Within MS1, Mn2GaC in P63/mmc, hexagonal (on the lattice of Mo2GaC) is found to have a mean density of states in a window of roughly ±0.2 eV centred on E_F of 0.433 states/eV per atom, a spin polarization near E_F of -3.41 % and a maximum spin magnetic moment on a single atom of 2.943 μB. Experiment gives Mn2GaC (P63/mmc) an ordered moment of 1.51 μB (film, 150 nm, for Mn, 300 K, neutron diffraction).
Within SevenNet-l3i5 (machine-learned potential), hexagonal Pd2Ge in P-62m, hexagonal (+1% biaxial strain in the (0001) plane) (remark: without LO-TO splitting) is found to have an ω_max(Γ) of 206 1/cm.
Within PET-OMat-S (machine-learned potential), LaGaSe2 in R-3m is found to have a softest optical mode frequency at q = 0 (negative if unstable) of 47.23 1/cm.
Sb2S2Te in C2/m, monoclinic was studied in rev-vdW-DF2, where its total-energy difference E − E_R-3m equals 6.01 meV/atom.
Within r2SCAN meta-GGA, Sc4HfNbCo6 in I4/mmm, tetragonal is found to have a softest optical mode frequency at q = 0 (negative if unstable) of 93.08 1/cm.
Within r2SCAN meta-GGA, Mn2C in Pnnm, orthorhombic is found to have a length of lattice vector a of 4.605 Å, a b lattice parameter of 4.715 Å, a unit-cell parameter c of 2.920 Å, a density of 6.384 g/cm^3, an average nearest-neighbor distance of 1.970 Å and a mean interatomic distance between carbon and its 6 nearest neighbouring atoms of 1.972 Å.
Al2H5F in C2, monoclinic was studied in RPA@r2SCAN, where its energy relative to the composition-weighted average of AlH3 and AlF3 in their R-3c forms equals 22.31 meV/atom.
Within HSE06 hybrid DFT, TaRu3Ge2 in P4/mmm (+1.6% uniaxial strain along [001]) is found to have a theoretical bandgap of 0.00 eV.
ZrTiSi2 in Amm2, orthorhombic was studied in r2SCAN meta-GGA, where its mean density of states in a window of roughly ±0.4 eV centred on E_F equals 0.393 states/eV per atom, its highest Γ-point phonon frequency of the simulation cell equals 456.9 1/cm and its energy relative to the composition-weighted average of ZrSi and TiSi in their Cmcm forms equals 41.38 meV/atom.
SrP in C2/m, monoclinic was studied in r2SCAN meta-GGA, where its mean density of states in a window of roughly ±0.2 eV centred on E_F equals 0.052 states/eV per atom.
Cs2KLa3Te6 in C2/m, monoclinic (on the lattice of Cs2KAc3Te6) was studied in r2SCAN meta-GGA, where its softest optical mode frequency at q = 0 (negative if unstable) equals 46.75 1/cm, its mean clamped-ion dielectric constant equals 5.254 and its orientationally averaged refractive index in the long-wavelength limit equals 2.292.
LiTaF6 in Fm-3m was studied in r2SCAN meta-GGA, where its E_f equals -3.49 eV per atom.
Au6ZnCu2 in P-1, triclinic was studied in WC, where its theoretical bandgap equals 0.00 eV.
Al2SSe2 in Cm was studied in DFT (PBEsol) (remark: doubtful), where its static dielectric constant ε_0 equals 8.9.
BBr3 in P63/m, hexagonal (at 2 GPa) was studied in HSE06+D3, where its volume change equals -21.76 %.
CH2N4 in P1, triclinic was studied in rVV10, where its cell volume per atom equals 10.3 Å3/atom.
Within HSE06 hybrid DFT, Hf4PdAl in I422, tetragonal is found to have a cell volume per atom of 20.0 Å3/atom.
Hg2Cd2Se3Te in Pm, monoclinic was studied in DFT (PBEsol), where its cell volume per atom equals 29.9 Å3/atom.
Within DFT (PBEsol), Li5PO in P4/mmm, tetragonal is found to have an effective mass of electrons of 0.47 m0.
Within PBEsol+SOC, Mg4RhAg in P4/mmm, tetragonal (remark: doubtful: it includes the strain energy of another functional's geometry) is found to have an E_f of -0.27 eV per atom.
InS in Pnnm, orthorhombic (+1% biaxial strain in the (100) plane, other dimensions held) was studied in HSE06 hybrid DFT, where its theoretical bandgap equals 2.20 eV. In experiments on unstrained InS (β, orthorhombic, Pnnm), the band gap is 2.07 eV (indirect).
Within DFT (PBEsol), Al4P3Sb in Amm2, orthorhombic is found to have a cell volume per atom of 22.4 Å3/atom.
WNb2Mo3 in P4/mmm, tetragonal was studied in r2SCAN+SOC, where its E_f equals -0.10 eV per atom.
Ir3In2Al in P4/mmm, tetragonal (+1.2% biaxial strain in the (001) plane) was studied in r2SCAN meta-GGA, where its mean density of states in a window of roughly ±0.2 eV centred on E_F equals 0.307 states/eV per atom, its strain energy per atom equals 3.509 meV/atom and its mean in-plane stress (negative in compression) equals 3.090 GPa.